Computed values

1. NiAs-type AuSn: PBE average volume per atom 23.9 Å³/atom; vs experimental value: volume = 22.35 Å³/atom (diffraction)
2. Zr3Co8Al (R3m), -3.6% uniaxial strain along [0001]: CHGNet 0.3.0 (machine-learned potential) average volume per atom 13.3 Å³/atom
3. B2 TiCu (Pm$\bar{3}$m): PET-OMat-S (machine-learned potential) average volume per atom 14.6 Å³/atom; vs experimental value: TiCu (P4/mmm): volume = 14.08 Å³/atom (diffraction)
4. stannic sulfide (P4$_2$/mnm): PBE+D3 average volume per atom 23.8 Å³/atom